Calculated properties

- Fe4Rh2O9 [P-3c1, No. 165]: r²SCAN enthalpy of formation -1.4 eV/atom
- Y2SnSe4 [Pmm2, No. 25]: r²SCAN+rVV10 enthalpy of formation -1.6 eV/atom
- Ni2HfO5 [P-1, No. 2]: r²SCAN+U enthalpy of formation -1.9 eV/atom
- BiSnCl5 [P2_1/c, No. 14]: r²SCAN+rVV10 enthalpy of formation -1.2 eV/atom
- VWSn2 [P-3m1, No. 164]: r²SCAN enthalpy of formation 0.0 eV/atom
- AgAuS [P21/m]: r²SCAN+rVV10 enthalpy of formation 0.0 eV/atom
- aluminum phosphate (AlPO4) [Fmmm, No. 69]: r²SCAN enthalpy of formation -2.5 eV/atom [experiment: AlPO4 (P3221): formation enthalpy -1734 kJ/mol (298.15 K, HF solution calorimetry of Juza et al.)]
- Ta5N3 [Cm, No. 8]: r²SCAN enthalpy of formation -1.1 eV/atom
- Fe3Ga5O12 [R3, No. 146]: r²SCAN enthalpy of formation -1.9 eV/atom
- BaIn2RuO6 [P-1, No. 2]: r²SCAN enthalpy of formation -1.9 eV/atom
- YZnON [P3m1, No. 156]: r²SCAN enthalpy of formation -1.9 eV/atom
- MnTiN [P4/nmm, No. 129]: r²SCAN enthalpy of formation -1.2 eV/atom